{"formula": "CrPO5", "sg": "Cc", "case": "neutral P-on-Cr antisite, 28-atom cell", "xc": "PBEsol", "computed widest band gap in the vicinity of the Fermi level [eV]": 0.775, "computed E_gap (HOMO-LUMO) [eV]": 0.775}
{"formula": "TiRhCuSn", "sg": "F-43m", "case": "Zr substitutional on Ti (Zr(Ti)), site fraction 1/8", "xc": "revPBE0", "computed widest band gap in the vicinity of the Fermi level [eV]": 0.880, "computed E_gap (HOMO-LUMO) [eV]": 0.880}
{"formula": "alpha-silicon nitride", "case": "Pt substitutional on Si (Pt(Si)) (site 1 of 2), site fraction 1/12", "experiment": "undoped Si3N4 (P31c): optical gap = 5.6 eV (powder, diffuse reflectance edge)", "xc": "HSE06", "computed widest band gap in the vicinity of the Fermi level [eV]": 1.659, "computed E_gap (HOMO-LUMO) [eV]": 1.659}
{"formula": "In2Ga3PAs4", "sg": "Cm", "case": "neutral As vacancy (site 3 of 4), 30-atom cell", "xc": "r²SCAN", "computed widest band gap in the vicinity of the Fermi level [eV]": 0.710, "computed E_gap (HOMO-LUMO) [eV]": 0.000}
{"formula": "K3Au3As2", "sg": "R-3m", "case": "Mg substituting for Au, 1 in 12", "xc": "PBEsol", "computed widest band gap in the vicinity of the Fermi level [eV]": 0.770, "computed E_gap (HOMO-LUMO) [eV]": 0.000}
{"formula": "Ga8Te4Se3S", "sg": "P1", "case": "Bi substitutional on Se (Bi(Se)) (site 2 of 3), site fraction 1/6", "xc": "HSE06+D3(BJ)", "computed widest band gap in the vicinity of the Fermi level [eV]": 0.656, "computed E_gap (HOMO-LUMO) [eV]": 0.000}
{"formula": "trirutile MgBi2O6", "case": "Co substitutional on Bi (Co(Bi)), site fraction 1/8", "experiment": "MgBi2O6 (P42/mnm): optical gap = 1.8 eV (at an unstated temperature, on a degenerate n-type polycrystal)", "xc": "PBE0-1/3", "computed widest band gap in the vicinity of the Fermi level [eV]": 1.872, "computed E_gap (HOMO-LUMO) [eV]": 1.872, "total spin moment ms of the cell [Bohr magnetons]": 2, "highest spin moment of any atom [Bohr magnetons]": 2.098}
{"formula": "Al6PAs5", "sg": "C222", "case": "Sn substitutional on As (Sn(As)) (site 1 of 3), site fraction 1/10", "xc": "r2SCAN+rVV10", "remark": "doubtful", "computed widest band gap in the vicinity of the Fermi level [eV]": 0.821}
{"formula": "W3MoSe5Te3", "sg": "P1", "case": "Sb substitutional on Te (Sb(Te)) (next to 3 W), site fraction 1/12", "xc": "LDA", "computed widest band gap in the vicinity of the Fermi level [eV]": 0.784, "computed E_gap (HOMO-LUMO) [eV]": 0.000}
{"formula": "Rb3K2CuSb2", "sg": "R-3m", "case": "Ca substitutional on Rb (Ca(Rb)) (next to 3 Cu, 4 K, 4 Rb and 3 Sb), site fraction 1/12", "xc": "HSE06", "computed widest band gap in the vicinity of the Fermi level [eV]": 0.808, "total spin moment ms of the cell [Bohr magnetons]": 1, "highest spin moment of any atom [Bohr magnetons]": 0.037}
{"formula": "AuSiAs", "sg": "P1", "xc": "HSE06", "computed widest band gap in the vicinity of the Fermi level [eV]": 0.825, "computed E_gap (HOMO-LUMO) [eV]": 0.825}
{"formula": "Na2BeGeSe4", "sg": "I-4", "xc": "RS-DDH", "computed widest band gap in the vicinity of the Fermi level [eV]": 3.351, "computed E_gap (HOMO-LUMO) [eV]": 3.351}
{"formula": "cadmium(II) sulfide", "sg": "R3m", "case": "neutral H at an interstitial site (H(i)), 24 atoms/cell", "experiment": "undoped CdS (P63mc): band gap = 2.58 eV (at 1.3 K)", "xc": "HSE06", "remark": "doubtful: the moment doesn't fit the electron count, so bands are partly filled on this k-mesh", "computed widest band gap in the vicinity of the Fermi level [eV]": 1.675, "computed E_gap (HOMO-LUMO) [eV]": 0.000, "total spin moment ms of the cell [Bohr magnetons]": 0.750, "highest spin moment of any atom [Bohr magnetons]": 0.168}
{"formula": "CaV2O5", "sg": "P21/m", "xc": "r2SCAN50", "computed widest band gap in the vicinity of the Fermi level [eV]": 8.044, "computed E_gap (HOMO-LUMO) [eV]": 8.044, "highest spin moment of any atom [Bohr magnetons]": 1.039}
{"formula": "24R-silicon carbide", "case": "Cd substitutional on Si (Cd(Si)) (site 1 of 8), x_Cd = 4.17%", "experiment": "undoped SiC (24R, R3m): band gap = 2.73 eV (8 K, exciton energy gap)", "xc": "HSE06", "computed widest band gap in the vicinity of the Fermi level [eV]": 1.052, "computed E_gap (HOMO-LUMO) [eV]": 0.127, "total spin moment ms of the cell [Bohr magnetons]": 2, "highest spin moment of any atom [Bohr magnetons]": 0.320}
{"formula": "MgCdS2", "sg": "P-4m2", "xc": "OFR2", "computed widest band gap in the vicinity of the Fermi level [eV]": 2.188, "computed E_gap (HOMO-LUMO) [eV]": 2.188}
{"formula": "InGaSTe", "sg": "Pm", "case": "neutral missing S atom (v(S)) (next to 1 Ga and 2 In), 32 atoms/cell", "xc": "LDA", "computed widest band gap in the vicinity of the Fermi level [eV]": 0.403, "computed E_gap (HOMO-LUMO) [eV]": 0.403}
{"formula": "KZrF5", "sg": "Immm", "case": "neutral O at an interstitial site (O(i)), 28 atoms/cell", "xc": "r²SCAN", "computed widest band gap in the vicinity of the Fermi level [eV]": 4.248, "computed E_gap (HOMO-LUMO) [eV]": 4.248}
{"formula": "Pb2Cd6Se5Te3", "sg": "P1", "case": "neutral missing Te atom (v(Te)) (site 3 of 3), 32 atoms/cell", "xc": "RS-DDH", "computed widest band gap in the vicinity of the Fermi level [eV]": 1.618, "computed E_gap (HOMO-LUMO) [eV]": 1.618}
{"formula": "magnesium cyanamide", "sg": "R-3m", "case": "Er substitutional on Mg (Er(Mg)), site fraction 1/16", "xc": "HSE06", "remark": "doubtful: the k-points may have missed a band edge, or a crossing of bands", "computed widest band gap in the vicinity of the Fermi level [eV]": 4.845, "computed E_gap (HOMO-LUMO) [eV]": 0.846}
{"formula": "CuInSiTe4", "sg": "I-4", "case": "Pb substitutional on In (Pb(In)), site fraction 1/5", "xc": "r²SCAN", "computed widest band gap in the vicinity of the Fermi level [eV]": 1.013, "computed E_gap (HOMO-LUMO) [eV]": 0.000}
{"formula": "CsMnF4", "sg": "P4/n", "case": "Ni substitutional on Mn (Ni(Mn)), site fraction 1/4", "xc": "HISS", "computed widest band gap in the vicinity of the Fermi level [eV]": 3.579, "computed E_gap (HOMO-LUMO) [eV]": 3.579, "total spin moment ms of the cell [Bohr magnetons]": 13, "highest spin moment of any atom [Bohr magnetons]": 3.451}
{"formula": "hexagonal gadolinium(III) oxide", "experiment": "Gd2O3 (Ia-3): band gap = 5.4 eV (at an unstated temperature)", "xc": "HSE06", "computed widest band gap in the vicinity of the Fermi level [eV]": 5.270, "computed E_gap (HOMO-LUMO) [eV]": 5.270, "highest spin moment of any atom [Bohr magnetons]": 6.916}
{"formula": "Zn2HfO4", "sg": "Imma", "case": "neutral missing Hf atom (v(Hf)), 28 atoms/cell", "xc": "DD-r2SCANH", "computed widest band gap in the vicinity of the Fermi level [eV]": 1.618, "computed E_gap (HOMO-LUMO) [eV]": 0.000, "total spin moment ms of the cell [Bohr magnetons]": 4, "highest spin moment of any atom [Bohr magnetons]": 0.767}